| formula | space group | functional | result | observed |
|---|---|---|---|---|
| CuSO4·5H2O | P-1 | rev-vdW-DF2 | lattice constant a 5.983 Å; lattice constant b 6.023 Å; lattice constant c 10.768 Å; cell angle α 77.80 degrees; cell angle β 82.35 degrees; cell angle γ 73.21 degrees | a = 5.968, b = 6.096, c = 10.637 Å (single crystal, 100 K, single-crystal X-ray diffraction, on the paper's own axes) |
| Cr5 Se8 Tl1 | C2/m | r2SCAN+rVV10 | spin moment of Cr 2.92 μB | - |